First-principles data

formula  symmetry  system  expt.  functional  remark  result
AlGaMgO4  R3m, no. 160  -  -  DD-PBE0  -  calculated smallest direct gap 5.868 eV
Ni3AgN  Pm-3m  +1.5% biaxial strain in the (001) plane  -  TM  -  density of states within about 0.2 eV of the Fermi level 0.910 states/eV per atom; spin polarisation near the Fermi level -27.26 %; largest spin moment on one atom 0.267 μB; energy relative to the unstrained cell 5.420 meV/atom; mean in-plane stress, positive in tension 5.048 GPa
ZrVS3Te  P3m1, no. 156  with the lattice vectors of HfZrS3Te  -  rVV10  -  lowest optical phonon at the zone centre (negative if imaginary) 19.56 cm⁻¹
InLa3Mg2  Cmmm, no. 65  -  -  hybrid DFT (HSE06)  -  calculated band gap 0.0 eV
Sn3Sr2O8  C2/m, no. 12  -  -  DFT (r2SCAN)  -  mean distance from Sr to its 6 nearest neighbours 2.537 Å
LaCaPTe  R3m, no. 160  -  -  PET-OMAD-S (machine-learned potential)  without LO-TO splitting  top optical phonon 231 cm⁻¹
GaAl3As3Sb  P3m1  -1.2% biaxial strain in the (0001) plane  -  PET-MAD-S 1.6 (machine-learned potential)  -  lowest optical phonon at the zone centre (negative if imaginary) 47.59 cm⁻¹
TiSc2N3  Immm, no. 71  with the lattice vectors of Sc2ZrN3  -  AM05  -  density of states within about 0.2 eV of the Fermi level 0.280 states/eV per atom
ReTi2V9  Cmmm, no. 65  -  -  PET-OMat-S (machine-learned potential)  -  transverse speed of sound in a polycrystal 1.740 km/s; elastic Debye temperature 243.9 K
SrBrCl  P4/mmm, no. 123  superlattice, 2/2 stacking  -  DFT-PBEsol  -  volume 30 Å³ per atom
Al3CoNiPt  P4mm, no. 99  -  -  hybrid DFT (HSE06)  -  volume 12 Å³ per atom
B2Al4Sb5As  P3m1, no. 156  -  -  DFT (r2SCAN)  doubtful: the gap is so narrow that the bands may be crossed or inverted  calculated smallest direct gap 0.053 eV
HgAg2GeTe4  I-42m, no. 121  +1% biaxial strain parallel to (100)  -  hybrid DFT (HSE06)  -  calculated smallest direct gap 0.213 eV; energy relative to the unstrained cell 1.084 meV/atom; mean in-plane stress, positive in tension 0.495 GPa
TaNb5  Cmmm  -  -  HISS  -  lowest optical phonon at the zone centre (negative if imaginary) 110.2 cm⁻¹
GaAl2B2P5  Cm, no. 8  uniaxial strain ∥ [010]: +3%  -  DFT-PBEsol  -  calculated band gap 0.5 eV
LuZn2SbSO5  P1  -  -  DFT-PBEsol  -  energy of formation -1.8 eV per atom
BrCl  Cmcm  -0.5% biaxial strain in the (100) plane  -  DFT (r2SCAN)  -  calculated smallest direct gap 2.287 eV
Ni2In  Fd-3m  -  Ni2In (P63/mmc): volume 12.97 Å³/atom (diffraction)  hybrid DFT (HSE06)  -  volume 14 Å³ per atom
W4VTa3  Cmmm, no. 65  -  -  r2SCAN+D3(BJ)-ATM  -  density of states within about 0.2 eV of the Fermi level 0.796 states/eV per atom
Zr2VC2N  I4/mmm  -  -  BEEF-vdW  -  net moment 0.2 μB per atom
Pt3Ti2  C2/m, no. 12  -  -  MACE-MPA-0 (machine-learned potential)  -  shear modulus (Hill average) 76.01 GPa; Young's modulus (Hill average) 203.0 GPa; Poisson's ratio (Hill average) 0.336; longitudinal speed of sound in a polycrystal 4.606 km/s; transverse speed of sound in a polycrystal 2.292 km/s; elastic Debye temperature 306.2 K
In2SbTe  P4/mmm, no. 123  with the lattice vectors of Sc2SbTe  -  DFT (LDA)  -  density of states within about 0.2 eV of the Fermi level 0.263 states/eV per atom; mean Fermi velocity 11.76 10⁵ m/s
BSeF  P3m1, no. 156  -  -  rev-vdW-DF2  doubtful  mean electron mass 0.40 electron masses
Si6C3SnGe2  Fmm2, no. 42  -  -  PET-MAD-S 1.6 (machine-learned potential)  -  energy of formation 0.4 eV per atom
TaNaOCl4  C2, no. 5  -  -  HSE06+D3(BJ)  -  calculated smallest direct gap 4.151 eV; shear modulus (Hill average) 13.29 GPa; Young's modulus (Hill average) 33.93 GPa; Poisson's ratio (Hill average) 0.277
barium disulfide  Immm, no. 71  +1.2% biaxial strain parallel to (010)  -  MACE-MPA-0+D3(BJ) (machine-learned potential)  -  lowest optical phonon at the zone centre (negative if imaginary) 83.78 cm⁻¹
CdMgSSe  Pmm2, no. 25  under 1.5 GPa pressure  -  hybrid DFT (HSE06)  -  calculated band gap 2.7 eV
PbInScI6  P312, no. 149  -  -  PET-OMat-S (machine-learned potential)  -  volume 46 Å³ per atom
Lu2Ba2O5  P4/mmm, no. 123  -  -  DFT-PBEsol  -  volume 17 Å³ per atom
PdTa2Sb3  P-4m2, no. 115  -  -  hybrid DFT (HSE06)  -  volume 20 Å³ per atom
Zn2Hg4Se5Te  P3m1  +3% biaxial strain in the (10-10) plane  -  DFT-PBEsol  -  lowest optical phonon at the zone centre (negative if imaginary) 17.60 cm⁻¹
hafnium digermanide  Fddd, no. 70  with the lattice vectors of TiGe2  unstrained HfGe2 (Cmcm): resistivity 170 μΩ cm (polycrystal, 293 K, four-probe)  DFT (r2SCAN)  -  resistivity at 300 K 10 μΩ cm